First-principles data

Task: estimate the PBEsol result for W2TiRuIr4 (space group Pmm2) (1 + 1 superlattice).
Answer: ΔHf -0.41 eV/atom

Task: estimate the PBE+D3(BJ) result for a sheet of bismuth triselenide (Bi2Se3) (two stacked monolayers, same orientation, selenium above deeper-lying selenium).
Answer: unit cell dimension a 4.127 Å, nearest-neighbor distance averaged over all atoms 2.900 Å, vertical height h between the lowest and highest atoms 16.55 Å and interlayer separation d (center to center) 9.531 Å

Task: estimate the GFN1-xTB (tight binding) result for CuAu-ordered GaAlAs2 (space group P-4m2).
Answer: V/N 22.8 Å3/atom

Q: What does LDA give for a sheet of Al2PbGeI2 (bilayer, parallel stacking, I over Al)?
A: The N(E) within ~0.2 eV of EF is 0.343 states/eV per atom.

Task: estimate the PBE+D3(BJ) result for a sheet of niobium disulphide (NbS2) (180°-twisted bilayer with S in the hollow position).
Answer: unit cell dimension a 3.303 Å, nearest-neighbor distance averaged over all atoms 2.465 Å, vertical height h between the lowest and highest atoms 8.937 Å and interlayer separation d (center to center) 5.798 Å

Task: estimate the PBE result for orthorhombic InAlPSb (space group Pmm2).
Answer: ρ 4.373 g/cm3, nearest-neighbor distance averaged over all atoms 2.550 Å, unit cell dimension a 4.249 Å, lattice constant b 4.324 Å, lattice parameter c 6.086 Å and mean separation ⟨d⟩ between phosphorus and its 4 closest neighbors 2.539 Å

Experimentally, WSeS (P3m1) has an optical gap of 1.84 eV (film, 1 layer, photoluminescence band centre).
Task: estimate the PBE+D3(BJ) result for WSeS (space group P-3m1) (2 + 2 superlattice).
Answer: computed band gap Eg 0.72 eV

Q: What does HSE06@PBE give for CdHgZn2Te4 (space group P3m1) (1 + 1 superlattice)?
A: The computed band gap Eg is 1.13 eV.

Measurements on AlAs (zincblende, F-43m) find an electron mass of 0.35 m_e (300 K).
Task: estimate the PBEsol result for WZ aluminium arsenide.
Answer: conduction-band effective mass 0.30 m_e

Task: estimate the PBEsol result for a sheet of B2CTe.
Answer: N(E) within ~0.2 eV of EF 0.245 states/eV per atom

Task: estimate the PBE result for tetragonal NiRuSi4 (space group P4/mmm) (superlattice with 1/1 periodicity).
Answer: N(E) within ~0.4 eV of EF 0.350 states/eV per atom

Q: What does PBE give for LiAgTa2O6 (space group R32) (1 + 1 superlattice)?
A: The directional harmonic mean hole mass ⟨1/mh*⟩⁻¹ is 1.946 m_e.

Q: What does PET-OMat-S (machine-learned potential) give for monoclinic CdHgZn2Se2Te2 (space group Pm) (superlattice with 1/1 periodicity)?
A: The bulk modulus is 42 GPa.

Q: What does r2SCAN give for TiNbCrN3 (space group P-3m1)?
A: The N(E) within ~0.4 eV of EF is 0.339 states/eV per atom, the spin polarization P close to the Fermi level is 13.25 % and the largest on-site spin moment is 2.367 Bohr magnetons.

Q: What does PBEsol give for tetragonal Y2PtAuZn2 (space group P4mm) (superlattice with 1/1 periodicity)?
A: The N(E) within ~0.4 eV of EF is 0.409 states/eV per atom.

Task: estimate the PBE result for HfZrCoP (space group Pm) (1 + 1 superlattice).
Answer: ρ 9.085 g/cm3, nearest-neighbor distance averaged over all atoms 2.479 Å, unit cell dimension a 5.224 Å, lattice constant b 3.619 Å, lattice parameter c 7.399 Å and lattice parameter β (conventional cell) 110.0 °